DFT results

monoclinic AsSeI [P21/c, No. 14] / PBE+D3 / formation energy: -0.17 eV/atom
β-pyrochlore Os2RbO6 / r2SCAN+D3 / formation energy: -1.34 eV/atom
rock-salt strontium monotelluride [Fm-3m, No. 225] / PBE0 / formation energy: -1.99 eV/atom
monoclinic CdK3B5O10 [P21/c, No. 14] / optB88-vdW / formation energy: -2.43 eV/atom
monoclinic Pb2NbO8Se2Cl [P21, No. 4] / r2SCANh / formation energy: -1.56 eV/atom
B33 PdZr / r2SCAN+D3 / formation energy: -0.67 eV/atom; vs experiment: PdZr (Cm): formation enthalpy = -122.6 kJ/mol (high-temperature mixing calorimetry at 1400 K)
monoclinic BaKB5O9 [P21/c, No. 14] / MS2 / formation energy: -2.61 eV/atom
monoclinic V2NaO4 [C2/c, No. 15] / r2SCAN+D4 / formation energy: -2.55 eV/atom
cubic V4GaSe8 / r2SCAN / formation energy: -0.92 eV/atom
bixbyite diindium trioxide [Ia-3, No. 206] / r2SCAN+rVV10 / formation energy: -1.91 eV/atom; vs experiment: formation enthalpy = -222.47 kcal/mol, or -1.9294 eV/atom (298 K)
rhombohedral BiAgP2Se6 [R-3, No. 148] / PBE / formation energy: -0.20 eV/atom
wolframite nickel tungsten oxide / r2SCAN+rVV10 / formation energy: -2.03 eV/atom; vs experiment: formation enthalpy = -270.9 kcal/mol (298 K)
C15 ytterbium dialuminide / BLYP / formation energy: -0.42 eV/atom
CoSn-type PbRh / r2SCAN+D4 / formation energy: -0.13 eV/atom; vs experiment: formation enthalpy = -0.171 eV/atom (high-temperature direct synthesis calorimetry)
orthorhombic chromium(III) oxide chloride [Pmmn, No. 59] / HSE06+D3 / formation energy: -1.98 eV/atom; vs experiment: formation enthalpy = -139 kcal/mol, or -2.01 eV/atom
cubic diberyllium carbide [Fm-3m, No. 225] / HSE06 / formation energy: -0.30 eV/atom; vs experiment: formation enthalpy = -116.9 kJ/mol (298 K)
scheelite-type barium tungsten oxide / B3LYP / formation energy: -2.91 eV/atom; vs experiment: formation enthalpy = -407.7 kcal/mol (298 K)
tetragonal thallium gallium ditelluride [I4/mcm, No. 140] / r2SCAN, corrected for spin-orbit coupling / formation energy: -0.42 eV/atom
C-type gadolinium sesquioxide / BEEF-vdW / formation energy: -3.51 eV/atom; vs experiment: formation enthalpy = -1819.6 kJ/mol (298.15 K)
pyrite-type manganese ditelluride / SCAN / formation energy: -0.32 eV/atom; vs experiment: formation enthalpy = -123.4 kJ/mol (cubic, 298 K)
CsGeB3O7 [Pna21] / optB88-vdW / formation energy: -2.41 eV/atom
L12 LuPt3 [Pm-3m] / PBE+D3 / formation energy: -1.04 eV/atom
Ba2HgS5 [Pnma] / optB88-vdW / formation energy: -1.29 eV/atom
yellow-phase caesium tin iodide / PBE+D3 / formation energy: -0.97 eV/atom
CsCl-type PdLu [Pm-3m, No. 221] / r2SCANh / formation energy: -0.98 eV/atom
tetragonal Ta2Mn3O8 [I41/a, No. 88] / r2SCAN+rVV10, corrected for spin-orbit coupling / formation energy: -2.62 eV/atom
RbCuZrSe3 [Cmcm] / HSEsol / formation energy: -1.32 eV/atom
inverse spinel cupric ferrite [Imma, No. 74] / HSEsol / formation energy: -1.48 eV/atom; vs experiment: CuFe2O4 (phase not stated): formation enthalpy = -230.69 kcal/mol (single crystal, 298 K)
rhombohedral YbNaS2 [R-3m, No. 166] / r2SCAN+rVV10 / formation energy: -1.93 eV/atom
orthorhombic V4KO10 [Cmcm, No. 63] / vdW-DF2 / formation energy: -2.65 eV/atom
type-IX clathrate Ba6Ge25 / r2SCAN+rVV10 / formation energy: -0.34 eV/atom
monoclinic Ta2Ba3Se9 [P21/c, No. 14] / vdW-DF2 / formation energy: -1.37 eV/atom